Simulation summary

Crystal & Space group & Case & Theory & Remark & Result & experimental value \\
\hline
Be$_2$CaGe$_2$(100) surface & P4/nmm & 4.0 Å film & PBE+D3(BJ) & doubtful: the k-mesh, or the interpolation on it, may be too coarse & DOS near E$_F$ (about ±0.2 eV) 0.380 states/eV per atom & - \\
HgMnCs$_2$F$_6$ & Fm$\bar{3}$m & - & DFT (PBE) & - & magnetization M 0.30 μB per atom & - \\
FeB-type TiSi & Pnma & - & DFT (PBE) & - & V/N 14.9 Å3/atom & - \\
ordered LiTa$_{0.5}$Nb$_{0.5}$O$_3$ & R3 & neutral Vac$_{Ta}$ center, 40-atom cell & DFT (PBEsol) & - & calculated largest eigenvalue gap in the neighborhood of the Fermi level 2.676 eV; calculated E$_{LUMO}$ − E$_{HOMO}$ 0.000 eV & - \\
calcium diazenide (CaN$_2$) & I4/mmm & - & PET-OMat-S (machine-learned potential) & - & formation energy from the elements -0.60 eV/atom & - \\
tin antimonide (SnSb) & - & (100)-oriented film, about 9 Å thick, with Ge for the outermost Sn & DFT-LDA & - & DOS near E$_F$ (about ±0.2 eV) 0.525 states/eV per atom & - \\
alpha-lithium aluminum oxide & - & - & DFT (PBE) & - & V/N 8.3 Å3/atom & LiAlO2 (P41212): volume 10.43 Å³/atom (345 K, diffraction) \\
ordered Sn$_{0.5}$Si$_{0.5}$O$_2$ & C2 & - & PW91 & - & calculated VBM–CBM gap 2.66 eV & - \\
zirconium germanate (ZrGeO$_4$) & I4$_1$/a & - & DFT (PBEsol) & - & theoretical density 6.060 g cm⁻³; mean nearest-neighbour distance 1.840 angstrom; a-axis length 4.868 angstrom; average distance between Zr and its 8 nearest neighbours 2.198 angstrom & a = 4.866, c = 10.55 Å (diffraction) \\
NaCs$_2$AsO$_4$ & P2$_1$/m & neutral Vac$_{Na}$ center, 32-atom cell & DFT (PBEsol) & - & total spin moment m$_s$ of the cell 1 μ_B; max. atomic spin moment m$_s$ 0.115 μ_B & - \\
cadmium hafnate (CdHfO$_3$) & R3c & - & r2SCAN meta-GGA & doubtful: it includes the strain energy of another functional's geometry & formation energy from the elements -2.85 eV/atom & - \\
Fe2PtNi & C2/m & - & DFT (PBE) & without LO-TO splitting & ω$_{max}$(Γ) 245 cm^-1 & - \\